DFT results

1. Hf₄N₄SO (Cm): DFT (PBE) mean distance from the Hf site to its first shell of neighbours 2.033 Å
2. cubic perovskite SrNbO₃ (Pm-3m), under biaxial strain of +0.5% in the (001) plane: WC volume 13.2 Å³ per atom; vs lab value: unstrained SrNbO3 (Pnma): volume = 13.07 Å³/atom (diffraction)
3. GeBi2Te4 (R-3m), at 4 GPa: rVV10 volume 31.1 Å³ per atom; vs lab value: GeBi2Te4 (R-3m) at ambient pressure: volume = 29.61 Å³/atom (diffraction)
4. Pb2TiHfO6 (P4/mmm): DFT (PBEsol) volume 13.1 Å³ per atom
5. cubic perovskite CaHfO₃ (Pm-3m), at p = 2 GPa: DFT (PBE) electron effective mass 0.52 electron masses
6. dolomite-type MgCdC₂O₆, sheared by +1.8% between the [1-100] and [0001] axes: WC (remark: doubtful) electron effective mass 0.91 electron masses
7. fluorite-type CoSi2 (Fm-3m): PET-MAD-S 1.6 (machine-learned potential) shear modulus (Hill average) 62.06 GPa, Young's modulus (Hill average) 165.4 GPa, elastic constant C11 219.8 GPa, elastic constant C12 137.4 GPa, elastic constant C44 81.68 GPa; vs lab value: Young's modulus = 160 GPa, C11 = 225 GPa (single crystal, 298 K, ultrasonic), C12 = 138 GPa (single crystal, 298 K, ultrasonic), C44 = 84 GPa (single crystal, 298 K, ultrasonic)
8. CsCl-type MgPd (Pm-3m): DFT (PBEsol) density of states within about 0.2 eV of the Fermi level 0.451 states/eV per atom, mean Fermi velocity 7.835 10⁵ m/s, Drude plasma energy (mean over directions) 7.599 eV, resistivity times mean free path, ρλ (mean over directions) 8.042 10⁻¹⁶ Ω m²
9. YGa₄N₅ (Immm): DFT (PBE) theoretical band gap 0.40 eV
10. In4GaAlN6 (P3m1), +2% uniaxial strain along [11-20]: HSE06@PBE theoretical smallest direct gap 1.292 eV
11. SrNi₂Ag₃ (P6/mmm): DFT (PBEsol) volume 17.9 Å³ per atom
12. CoPtFe₂ (P2/m): MACE-MPA-0 (machine-learned potential) volume 12.9 Å³ per atom
13. Sc₃GaGe (Pm-3m): DFT (PBE) bulk modulus 58 GPa
14. Ca₂Mg₄AsBi₃ (Cm): MACE-MPA-0 (machine-learned potential) formation energy -0.62 eV per atom
15. B-Ta₂O₅: HSE06@PBE theoretical band gap 5.01 eV; vs lab value: Ta2O5 (phase not stated): band gap = 4.0 eV (n-type)
16. AgW₂O₆ (Fm-3m): r2SCAN meta-GGA density of states within about 0.2 eV of the Fermi level 0.154 states/eV per atom
17. AlB6Sb7 (Fmm2): HSE06 hybrid DFT theoretical band gap 0.00 eV
18. ordered FeSe₀.₅Te₀.₅ (P4mm), under biaxial strain of -1.2% in the (001) plane: DFT-LDA magnetic moment 0.85 μB per atom
19. cristobalite-type BPO₄ (I-4), [100] axis strained by +1%, remaining dimensions unchanged: r2SCAN meta-GGA energy relative to the unstrained cell 0.247 meV/atom, uniaxial stress, positive in tension 1.558 GPa
20. zinc-blende CdTe: GW (G0W0@LDA) theoretical smallest direct gap 1.404 eV; vs lab value: band gap = 1.44 eV (298 K)
21. Cd₂BiAsSe₆ (P31m), in the unit cell of Cd₂BiAsTe₆: DFT-LDA density of states within about 0.2 eV of the Fermi level 1.025 states/eV per atom
22. KSe4Cl (F-43m), at 4.5 GPa: DFT (PBE) lattice constant a 9.419 Å, density 3.103 g/cm³, mean distance to the nearest neighbour 2.660 Å, mean distance from the Se site to its first shell of neighbours 2.420 Å
23. FeCoGa2 (P4/mmm): DFT-LDA density of states within about 0.2 eV of the Fermi level 0.755 states/eV per atom, mean Fermi velocity 2.647 10⁵ m/s, spin polarisation near the Fermi level -44.50 %, largest spin moment on one atom 0.415 μB
24. half-Heusler TiCoAs (F-43m), at p = 10 GPa: GW (G0W0@PBE) theoretical smallest direct gap 2.341 eV